Calculated properties

Formula & Symmetry & System & Theory & Remark & Result & experiment \\
\hline
CsRb$_2$KH$_4$ & Cmmm & - & hybrid DFT (HSE06) & - & lattice parameter along the a axis 8.555 Å; cell parameter along the b axis 12.07 Å; unit-cell edge length c 4.254 Å; crystal density 2.623 g/cm³; mean nearest-neighbour (NN) spacing 2.965 Å & - \\
B3 AlAs & - & +2% (111) biaxial strain & DFT (r2SCAN) & - & lattice parameter along the a axis 5.737 Å; crystal density 3.587 g/cm³; mean nearest-neighbour (NN) spacing 2.462 Å; shortest center-to-vertex distance in the As coordination polyhedron 2.462 Å; maximum distance from As to its first-shell neighbors 2.492 Å; ε$_{⊥}$ (normal to the (111) plane) -0.931 % & unstrained AlAs (sphalerite, F-43m): a = 5.662 Å (298 K); unstrained AlAs (zincblende, F-43m): density 3.76 g/cm³ (calculated from lattice parameter) \\
ZnGaNO & Pca21 & - & DFT (r2SCAN) & - & lattice parameter along the a axis 5.561 Å; cell parameter along the b axis 6.410 Å; unit-cell edge length c 5.206 Å; crystal density 5.910 g/cm³; mean nearest-neighbour (NN) spacing 1.933 Å & - \\
γ-InSe & R3m & under an applied pressure of 4 GPa & r2SCAN+D3(BJ) & - & lattice parameter along the a axis 3.922 Å; unit-cell edge length c 24.01 Å; crystal density 6.038 g/cm³; mean nearest-neighbour (NN) spacing 2.605 Å; shortest center-to-vertex distance in the In coordination polyhedron 2.603 Å; maximum distance from In to its first-shell neighbors 2.728 Å & InSe (rhombohedral, R3m) at ambient pressure: density 5.59 g/cm³; InSe (γ-3R, R3m) at ambient pressure: a = 4, c = 24.946 Å (single crystal) \\
AuAg2In & I4/mmm & - & DFT (r2SCAN) & - & lattice parameter along the a axis 4.088 Å; unit-cell edge length c 8.791 Å; crystal density 11.93 g/cm³; mean nearest-neighbour (NN) spacing 2.891 Å & - \\
NbCaO$_{3}$ & R3c & - & DFT (r2SCAN) & - & lattice parameter along the a axis 5.602 Å; unit-cell edge length c 13.69 Å; crystal density 4.847 g/cm³; mean nearest-neighbour (NN) spacing 2.092 Å & - \\
Li4CuNBrCl & Imm2 & - & hybrid DFT (HSE06) & - & lattice parameter along the a axis 3.678 Å; cell parameter along the b axis 6.096 Å; unit-cell edge length c 11.74 Å; crystal density 2.786 g/cm³; mean nearest-neighbour (NN) spacing 2.095 Å & - \\
Ag$_{2}$SrBaGe$_{6}$ & Amm2 & - & DFT (r2SCAN) & doubtful: the k-mesh, or the interpolation on it, may be too coarse & lattice parameter along the a axis 6.524 Å; cell parameter along the b axis 6.570 Å & - \\
Pt$_{5}$Fe$_{4}$ & I4/mmm & - & DFT (r2SCAN) & - & lattice parameter along the a axis 8.023 Å; unit-cell edge length c 3.974 Å; crystal density 15.56 g/cm³; mean nearest-neighbour (NN) spacing 2.648 Å & - \\
A15 Cr$_{3}$Si & - & -1% (111) biaxial strain & DFT (r2SCAN) & - & lattice parameter along the a axis 4.461 Å; crystal density 6.890 g/cm³; mean nearest-neighbour (NN) spacing 2.293 Å; shortest center-to-vertex distance in the Si coordination polyhedron 2.483 Å; maximum distance from Si to its first-shell neighbors 2.504 Å; ε$_{⊥}$ (normal to the (111) plane) 0.698 % & unstrained Cr3Si (Cr3Si type (A15), Pm-3n): a = 4.55 Å; unstrained Cr3Si (Pm-3n): density 6.45 g/cm³ \\
CdHg3ZnTe5 & R3m & - & DFT (r2SCAN) & - & lattice parameter along the a axis 4.582 Å; unit-cell edge length c 56.19 Å; crystal density 6.913 g/cm³; mean nearest-neighbour (NN) spacing 2.783 Å & - \\
CsSrH2F & P4/mmm & +3% biaxial strain in the (001) plane & DFT (r2SCAN) & - & lattice parameter along the a axis 4.992 Å; unit-cell edge length c 4.731 Å; crystal density 3.402 g/cm³; mean nearest-neighbour (NN) spacing 2.632 Å; shortest center-to-vertex distance in the F coordination polyhedron 2.366 Å; maximum distance from F to its first-shell neighbors 2.366 Å & - \\
MnCrNb$_{2}$ & Fm-3m & - & DFT (r2SCAN) & - & lattice parameter along the a axis 6.135 Å; crystal density 8.423 g/cm³; mean nearest-neighbour (NN) spacing 2.656 Å; shortest center-to-vertex distance in the Cr coordination polyhedron 2.656 Å; maximum distance from Cr to its first-shell neighbors 2.656 Å & - \\
W5Mo4 & I4/mmm & at 2.5 GPa & DFT (r2SCAN) & - & lattice parameter along the a axis 9.455 Å; unit-cell edge length c 3.153 Å; crystal density 15.35 g/cm³; mean nearest-neighbour (NN) spacing 2.728 Å; shortest center-to-vertex distance in the Mo coordination polyhedron 2.728 Å; maximum distance from Mo to its first-shell neighbors 2.731 Å & - \\
AlAuS$_{2}$ & P2/c & - & hybrid DFT (HSE06) & - & lattice parameter along the a axis 6.956 Å; cell parameter along the b axis 3.549 Å; unit-cell edge length c 6.151 Å; crystal density 6.354 g/cm³; mean nearest-neighbour (NN) spacing 2.346 Å; cell angle beta (conventional cell) 97.46 deg & - \\
AcLiSbH & P3m1 & - & DFT (PBEsol) & - & lattice parameter along the a axis 4.556 Å; unit-cell edge length c 4.506 Å; crystal density 7.311 g/cm³; mean nearest-neighbour (NN) spacing 2.375 Å; ⟨d$_{NN}$⟩ for Li 2.119 Å & - \\
ZnCdSn2P3As & P1 & +1% biaxial strain in the (001) plane & hybrid DFT (HSE06) & - & lattice parameter along the a axis 5.894 Å; cell parameter along the b axis 5.915 Å; unit-cell edge length c 7.085 Å; crystal density 4.838 g/cm³; mean nearest-neighbour (NN) spacing 2.479 Å; shortest center-to-vertex distance in the Cd coordination polyhedron 2.568 Å & - \\
Co$_{2}$LaB$_{2}$ & I4/mmm & -3% (001) biaxial strain & DFT (r2SCAN) & - & lattice parameter along the a axis 3.473 Å; unit-cell edge length c 10.59 Å; crystal density 7.242 g/cm³; mean nearest-neighbour (NN) spacing 2.164 Å; shortest center-to-vertex distance in the La coordination polyhedron 3.022 Å; maximum distance from La to its first-shell neighbors 3.532 Å & unstrained Co2LaB2 (I4/mmm): a = 3.61, c = 10.2 Å (polycrystal, powder X-ray diffraction) \\
Ni3Fe & I4/mmm & - & DFT (PBEsol) & - & lattice parameter along the a axis 3.485 Å; unit-cell edge length c 6.976 Å; crystal density 9.089 g/cm³; mean nearest-neighbour (NN) spacing 2.464 Å; average distance d$_{avg}$ from Fe to the 12 nearest atoms 2.465 Å & - \\
PtIr$_{2}$Ti$_{3}$ & P4/mmm & -2.4% (001) biaxial strain & DFT (r2SCAN) & - & lattice parameter along the a axis 2.819 Å; unit-cell edge length c 11.06 Å; crystal density 13.67 g/cm³; mean nearest-neighbour (NN) spacing 2.695 Å; shortest center-to-vertex distance in the Pt coordination polyhedron 2.785 Å; maximum distance from Pt to its first-shell neighbors 2.819 Å & - \\
CuAg$_{7}$ & Fmmm & - & DFT (r2SCAN) & - & lattice parameter along the a axis 5.751 Å; cell parameter along the b axis 8.108 Å; unit-cell edge length c 11.40 Å; crystal density 10.23 g/cm³; mean nearest-neighbour (NN) spacing 2.796 Å & - \\
Mg3N2 & R-3c & at 16 GPa & DFT (r2SCAN) & - & lattice parameter along the a axis 5.220 Å; unit-cell edge length c 13.62 Å; crystal density 3.128 g/cm³; mean nearest-neighbour (NN) spacing 2.014 Å; shortest center-to-vertex distance in the N coordination polyhedron 2.014 Å; maximum distance from N to its first-shell neighbors 2.126 Å & Mg3N2 (Mn2O3 type, Ia-3) at ambient pressure: density 2.712 g/cm³ \\
Hf2TiSe3Te3 & P3m1 & at 0.5 GPa & r2SCAN+D3(BJ) & - & lattice parameter along the a axis 3.775 Å; unit-cell edge length c 19.26 Å; crystal density 7.155 g/cm³; mean nearest-neighbour (NN) spacing 2.718 Å; shortest center-to-vertex distance in the Hf coordination polyhedron 2.646 Å; maximum distance from Hf to its first-shell neighbors 2.868 Å & - \\
HgMgSi$_{2}$P$_{4}$ & I-4 & - & DFT (r2SCAN) & - & lattice parameter along the a axis 5.669 Å; unit-cell edge length c 10.42 Å; crystal density 4.015 g/cm³; mean nearest-neighbour (NN) spacing 2.325 Å & - \\